Simulation summary

VPd₂ [Immm, orthorhombic] by r²SCAN → volume 14 A^3/atom; vs experiment: volume 14.18 Å³/atom (diffraction)
Tl₂BaHfTe₄ [I4̄2m, tetragonal] by r2SCAN+rVV10 → volume 36 A^3/atom
Zn(OH)F [R3m, rhombohedral] by r2SCAN+rVV10 → volume 10 A^3/atom; vs experiment: Zn(OH)F (Pnma): volume 9.38 Å³/atom (diffraction)
B2 RuGa [Pm-3m] by GGA-PBE → volume 14 A^3/atom; vs experiment: volume 13.64 Å³/atom (diffraction)
MgCoF6 [P-31c] by r2SCAN+U → volume 11 A^3/atom
Zr₆BeGa₃ [Amm2, orthorhombic] by r²SCAN → volume 19 A^3/atom
YNbO₄ [Cmcm, orthorhombic] by r2SCAN+U → volume 16 A^3/atom; vs experiment: YNbO4 (C2/c): volume 12.22 Å³/atom (diffraction)
NaInP₂ [P2₁, monoclinic] by r2SCAN+rVV10 → volume 25 A^3/atom